{"compound": "AgZnScTe3", "space_group": "No. 160", "method": "r2SCAN", "computed band gap [eV]": 0.86}
{"compound": "RaSiO3", "space_group": "P-1", "method": "DD-r2SCANH with spin-orbit coupling", "computed band gap [eV]": 7.22}
{"compound": "LaNF", "space_group": "No. 12", "method": "r2SCAN", "computed band gap [eV]": 0.89}
{"compound": "TiSi39C40", "space_group": "Pm", "method": "HSE06", "computed band gap [eV]": 2.90}
{"compound": "CaHfAs2", "space_group": "No. 166", "method": "HSE06", "computed band gap [eV]": 0.00}
{"compound": "Ag2CdGeS4", "space_group": "No. 111", "method": "HSE06", "computed band gap [eV]": 1.44, "experimental value": "Ag2CdGeS4 (orthorhombic): band gap 2.32 eV"}
{"compound": "Bi3TaO7", "space_group": "C2221", "method": "DD-r2SCANH with spin-orbit coupling", "computed band gap [eV]": 3.35}
{"compound": "Mg2ThS4", "space_group": "No. 74", "method": "r2SCAN", "computed band gap [eV]": 2.49}
{"compound": "TiTeSe2O8", "space_group": "No. 73", "method": "DD-RSH-CAM with spin-orbit coupling", "computed band gap [eV]": 4.94}
{"compound": "AgAsS2", "space_group": "Cc", "method": "HSE06 with spin-orbit coupling", "computed band gap [eV]": 0.99, "experimental value": "AgAsS2 (phase not stated): band gap 2.11 eV (295 K, indirect, polarization parallel to crystal axis, indirect absorption edge)"}
{"compound": "CaNH", "space_group": "No. 160", "method": "HSE06", "computed band gap [eV]": 3.06}
{"compound": "FeTe2", "space_group": "No. 205", "method": "HSE06", "computed band gap [eV]": 0.00, "experimental value": "FeTe2 (Pnnm): band gap 0.35 eV (electrical transport)"}
{"compound": "HfCl2", "space_group": "No. 194", "method": "HSE06", "computed band gap [eV]": 1.42}
{"compound": "zinc-blende Ge0.5Si0.5", "method": "HSE06+D3", "computed band gap [eV]": 1.05, "experimental value": "Ge0.5Si0.5 (alloy, amorphous): optical gap 1.45 eV (film, hydrogenated a-Si,Ge:H, about 50 at.% Ge, glow discharge, Tauc plot)"}
{"compound": "LiAlW4Si7N16", "space_group": "No. 160", "method": "HSE06", "computed band gap [eV]": 2.75}
{"compound": "NaLuMg6S8", "space_group": "No. 166", "method": "HSE06", "computed band gap [eV]": 3.80}